Computed values

- B1 YN: AM05 volume 14.3 Å³/atom [measured: volume = 14.65 Å³/atom (diffraction)]
- MnS (Fm-3m): r²SCAN magnetic moment 2.49 μB/atom
- GeBi2Te4 (R-3m), ultrathin sheet, 2-layer stack: vdW-DF-cx theoretical band gap 0.61 eV [measured: bulk GeBi2Te4 (R-3m): band gap = 0.2 eV (0 K)]
- ordered Sc0.875In0.125N (C2/m), Y_Sc defect (site 4 of 4), on 1 of 21 sublattice sites: PET-MAD-S 1.6 (machine-learned potential) substitution energy 0.82 eV
- ZrVAs2Cl2 (Pm), ultrathin sheet, 1-layer-thick film: PBE+D3(BJ) magnetic moment 0.16 μB/atom
- Ta2AsP (Imm2), Nb substituting for Ta (next to 2 As and 4 P), 10% Nb: PBEsol lattice constant a 3.355 Å, lattice constant b 3.388 Å, lattice constant c 11.45 Å, mean distance from the doped site to its 6 nearest neighbours 2.562 Å, change in volume per atom 0.043 %
- CsCl-type CoSi, Ni_Co defect, on 1 of 16 sublattice sites: PBE (remark: doubtful: the average over energy may be far from the value at the Fermi level itself, and can even change the other way) density of states within about 0.4 eV of the Fermi level 0.628 states/eV per atom, spin polarisation near the Fermi level -34.89 %
- CoNiB2 (Pmn21): RPBE (remark: doubtful: it includes the strain energy of another functional's geometry) formation energy -0.26 eV/atom
- NiFe(10-10) slab (R-3m), 5.0 Å thick layer: PBEsol work function 4.66 eV
- AuCu3Sn4(0 1 0) slab (C2/m), 10.5 Å thick layer: r²SCAN (remark: doubtful: it includes the strain energy of another functional's geometry) surface energy 0.84 J/m2
- NbS2 (P63/mmc), neutral V_S defect, 24-atom supercell: optB86b-vdW (remark: doubtful) density of states within about 0.4 eV of the Fermi level 0.561 states/eV per atom
- TaSiC2 (P63mc): RPBE density of states within about 0.4 eV of the Fermi level 0.341 states/eV per atom